DFT results

Crystal	Space group	System	lab value	Theory	Remark	Result
MnBi2Te4	R-3m	neutral Bi-on-Te antisite (next to 3 Bi), 28-atom cell	-	DFT-LDA	doubtful: the moment doesn't fit the electron count, so bands are partly filled on this k-mesh	net spin magnetic moment per cell 19.21 Bohr magnetons; maximum local spin moment 4.553 Bohr magnetons
manganese phosphorus trisulfide (MnPS3)	C2/m, No. 12	-	ordered moment = 4.43 μB (monoclinic layered, antiferromagnetic, for Mn, neutron powder diffraction)	rev-vdW-DF2	-	maximum local spin moment 4.156 Bohr magnetons
L12-ordered AgAu3	-	-	-	r²SCAN+rVV10	-	incompressibility 154 GPa
TaNbN2	P-6m2	(11-20) surface, 5.9 Å film	-	GGA-PBEsol	-	DOS within ~0.2 eV of EF 0.615 states/eV per atom
tetragonal SiS2	I-42d	(110) surface, 13.3 Å film	-	PBE0@PBE	-	electron affinity (EA) 3.6 eV
HfGeSi4N8	Pm, No. 6	-	-	optB86b-vdW	doubtful	electron band mass 0.84 m0
Co2NiSi6	Immm, No. 71	(100) slab, 7.6 Å thick layer	-	GGA-PBE	-	workfunction 5.0 eV
L10 NiPt	P4/mmm, No. 123	(110) slab, 7.6 Å thick layer	-	WC	-	total magnetic moment per atom 0.5 μB per atom
Al5P4As	I-4, No. 82	(100) slab, 4.4 Å thick layer	-	HSE	-	calculated Eg (direct) 1.602 eV
K2CdSiSe4	I-4, No. 82	(100) slab, 7.5 Å thick layer	-	DFT-LDA	doubtful: it includes the strain energy of another functional's geometry	surface formation energy 0.3 J m-2
WMoN2	P-3m1, No. 164	-	-	PET-OMAD-S (machine-learned potential)	-	mean atomic volume 10 Å3/atom
hcp elemental silver	-	(11-20) slab, 7.2 Å thick layer	Ag (phase not stated): work function = 4.1 eV (adjusted value, contact potential)	GGA-PBEsol	-	workfunction 4.4 eV